First-principles data

crystal & symmetry & system & method & remark & result & measured \\
\hline
Pd8In3Sb & P-6m2, #187 & - & MACE-MPA-0 (machine-learned potential) & without LO-TO splitting & highest phonon wavenumber at q = 0 (without LO–TO splitting) 184 cm-1 & - \\
In2GaAlP4 & R3m, #160 & P = 2 GPa & DFT-r2SCAN & - & (V − V0)/V0 -2.428 % & - \\
AgH & P63mc, #186 & - & MACE-MPA-0+D3(BJ) (machine-learned potential) & - & elastic stiffness coefficient c44 26.09 GPa; Poisson's ratio (Voigt–Reuss–Hill average) 0.376; longitudinal wave velocity of the polycrystalline aggregate 4.036 km/s; transverse wave speed cT in a polycrystalline solid 1.799 km/s; elastic Debye temperature θD 272.1 K & - \\
wurtzite SiC & - & +1.5% (0001) biaxial strain & GW (G₀W₀@LDA) & - & calculated band gap 3.31 eV & unstrained SiC (2H, P63mc): band gap 3.3 eV (298 K, indirect, approximate) \\
L12 Fe3Ga & Pm-3m, #221 & +3% [001] uniaxial strain & WC & - & magnetic moment per atom 1.71 Bohr magnetons per atom & - \\
NbPtS2Se2 & P3m1, #156 & - & rev-vdW-DF2 & - & V/N 20.5 Å³ per atom & - \\
Ca2FeNbO6 & Pmm2, #25 & - & DFT-PBE & - & magnetic moment per atom 0.40 Bohr magnetons per atom & - \\
Sb2MnFeO6 & R3, #146 & - & PET-OMat-S (machine-learned potential) & not the ground state & min. optical phonon freq. at Γ (imag. as negative) -329.9 cm-1 & - \\
Ti2N2O & Cmc21, #36 & sheared by +2.4% between the [100] and [001] axes & DFT-PBE & - & elastic strain energy 0.713 meV atom⁻¹; τ_shear 0.562 GPa & - \\
W2IrCu & Pmm2, #25 & - & PET-OMat-S (machine-learned potential) & - & Voigt–Reuss–Hill shear modulus 94.87 GPa; Hill-averaged Young's modulus 254.7 GPa; Poisson's ratio (Voigt–Reuss–Hill average) 0.342; longitudinal wave velocity of the polycrystalline aggregate 4.738 km/s; transverse wave speed cT in a polycrystalline solid 2.321 km/s; elastic Debye temperature θD 316.8 K & - \\
InI & - & freestanding sheet & HSE06@PBE & - & calculated minimum direct energy gap 2.723 eV & - \\
BeHg2Zn2O5 & C2/m, #12 & - & AM05 & - & calculated band gap 0.00 eV & - \\
SnGeTe2 & Cm & - & DFT (LDA) & without LO-TO splitting & highest phonon wavenumber at q = 0 (without LO–TO splitting) 152 cm-1 & - \\
SnGe2Se3 & Cm & - & PET-OMAD-S (machine-learned potential) & - & ΔEf -0.31 eV/atom & - \\
Pb4S2SeTe & I-4m2, #119 & - & DFT-r2SCAN & - & ΔEf -0.59 eV/atom & - \\
KO3Cl & R3m, #160 & constrained to the KO3Br lattice & DFT-PBEsol & - & conduction-band effective mass 1.34 m_e & - \\
AuAg9In2 & Cmmm, #65 & +1.6% [100] uniaxial strain & optB88-vdW & - & calculated band gap 0.00 eV & - \\
NiAg3 & I4/mmm, #139 & - & MACE-MPA-0 (machine-learned potential) & without LO-TO splitting & highest phonon wavenumber at q = 0 (without LO–TO splitting) 172 cm-1 & - \\
Pb2HfTiO6 & P4mm, #99 & - & DFT-PBE & - & ΔEf -2.40 eV/atom & - \\
rock-salt MgS & Fm-3m, #225 & sheared by +1.8% between the [001] and [110] axes & DFT-r2SCAN & - & static dielectric constant κ 14.5 & unstrained MgS (rock salt, Fm-3m): static permittivity 11 \\
NaBiCl4 & - & sheet & HSE06@PBE & - & ionization potential 8.15 eV & - \\
RbCdGeAs2 & P-1, #2 & -3.6% [100] uniaxial strain & DFT-PBE & - & lattice constant a 8.214 angstrom; lattice constant b 8.738 angstrom; length of lattice vector c 8.948 angstrom; D_calc 4.858 g/cm³; ⟨dNN⟩ 2.719 angstrom; shortest Cd nearest-neighbour distance 2.672 angstrom & RbCdGeAs2 (P-1): a = 8.269, b = 8.452, c = 8.735 Å (single crystal, 173 K, single-crystal X-ray diffraction, on the paper's own axes) \\
In3Al2N2Sb3 & Imm2 & - & DFT-PBE & - & D_calc 5.521 g/cm³; ⟨dNN⟩ 2.434 angstrom; lattice constant a 4.001 angstrom; lattice constant b 4.131 angstrom; length of lattice vector c 28.81 angstrom; mean distance between the nitrogen site and the 4 closest atoms 2.215 angstrom & - \\
Cd4S3Se & P3m1, #156 & - & DFT-r2SCAN & - & calculated minimum direct energy gap 1.242 eV & - \\